First-principles data

[DFT (PBE)] B2 KBr: volume = 32.6 Å³ per atom [observed: KBr (Fm-3m): volume = 35.69 Å³/atom (diffraction)]